Simulation summary

compound; space group; system; method; cell volume per atom [Å3/atom]; experiment
calcium magnesium orthosilicate olivine; -; -; r2SCAN meta-GGA; 12.1; volume 12.24 Å³/atom (diffraction)
TeBr₂Cl₂; P2/c; -; r²SCAN+rVV10; 31.9; -
Zr₅Ti₉S₂₈; P2/m; -; r²SCAN+rVV10; 20.6; -
LaTh₄Ni₂; Cmmm; non-spin-polarized; r2SCAN meta-GGA; 26.8; -
PbF2; P-3m1; -; r²SCAN+rVV10; 16.7; PbF2 (Fm-3m): volume 18.02 Å³/atom (diffraction)
CsAg₃Te₂; C2/m; -; r2SCAN meta-GGA; 30.5; -
La₂Pd₃Ge₅; Ibam; -; r2SCAN meta-GGA; 19.6; -
Rb₂Cd(CO₃)₂; R-3m; -; r2SCAN meta-GGA; 14.3; -